DFT results

We ran LDA on Au2Sn in I4/mmm and found that its atomic volume is 19.0 Å³ per atom.
When Li3AgHg2Si2Se8 in P1 is calculated with PBEsol, the atomic volume is 24.1 Å³ per atom.
When Ti4MoC4 in I4/m is calculated with PBEsol, the atomic volume is 10.9 Å³ per atom.
When LaCu2P2 in P4/nmm is calculated with PBEsol, the atomic volume is 16.2 Å³ per atom.
When V5Ni in Cmmm is calculated with r2SCAN, the atomic volume is 12.7 Å³ per atom.
We ran PET-OMAD-S (machine-learned potential) on BaRh2In in R-3m and found that its atomic volume is 25.2 Å³ per atom.
In the lab, KCuTe (P63/mmc) shows a volume of 28.57 Å³/atom (diffraction). When KCuTe in P-6m2 is calculated with PBEsol, the atomic volume is 28.0 Å³ per atom.
We ran PBEsol on NiAu8 in I4/mmm and found that its atomic volume is 16.3 Å³ per atom.